First-principles data

Q: What does HSE06+D3 give for CdI2-type SiS₂ (P3̄m1) (remark: without LO-TO splitting)?
A: The highest Γ-point phonon frequency is 600 cm-1.
Experiment gives SiS2 (bulk chain structure of edge-sharing tetrahedra, Ibam) a highest zone-centre phonon of 630 cm⁻¹ (Raman).

Q: What does r2SCANh give for BaSr3Zr4O12 (I4mm) (remark: without LO-TO splitting)?
A: The highest Γ-point phonon frequency is 796 cm-1.

Task: estimate the DFT-r2SCAN result for wurtzite-stannite Ag₂ZnGeS₄ (remark: without LO-TO splitting).
Answer: highest Γ-point phonon frequency 391 cm-1

Q: What does r2SCAN0 give for Ba2GeO4 (I4/mmm) (remark: without LO-TO splitting)?
A: The highest Γ-point phonon frequency is 566 cm-1.

Task: estimate the HSEsol result for MgZn₄Te₅ (I4̄) (remark: without LO-TO splitting).
Answer: highest Γ-point phonon frequency 259 cm-1

Task: estimate the DFT-r2SCAN result for CaGd2O4 (Pnma) (remark: without LO-TO splitting).
Answer: highest Γ-point phonon frequency 620 cm-1

Task: estimate the DFT-HSE06 result for Ba₃La₄O₉ (R3) (remark: without LO-TO splitting).
Answer: highest Γ-point phonon frequency 600 cm-1

Task: estimate the r2SCANh result for Li₃SbSe₄ (Pmn2₁) (remark: without LO-TO splitting).
Answer: highest Γ-point phonon frequency 370 cm-1